Crystal	Space group	System	Functional	Remark	Calculated bandgap [eV]	measured
Ge2 Pb1 Si5	Fmm2, #42	-	B3LYP	-	1.39	-
Ca1 Mg1 Sb2	Pmmn, #59	-	HSE06	doubtful: the gap is so narrow that the bands may be crossed or inverted	0.13	-
Hf1 P1 Zn1 Zr2	Cmc21, #36	-	BLYP	-	0.00	-
orthorhombic AgGaS2	-	(010) surface, 4.0 Å thick film	GAM	-	2.60	AgGaS2 (Pna21): band gap = 2.7 eV (nanostructure, 295 K, optical absorption)
RbSc2F7	Cmmm	-	DD-r²SCANH	-	11.50	-
Ag8 Y1	I4/mmm, #139	(110) surface, 12.4 Å thick film	SCAN+rVV10	-	0.00	-
In1 Pd2 Zr3	P4/mmm, #123	(110) surface, 6.6 Å thick film	r²SCAN+rVV10	-	0.00	-
Pd2 Sn3 Sr3	C2/m, #12	(010) surface, 7.0 Å thick film	HSE06	-	0.00	-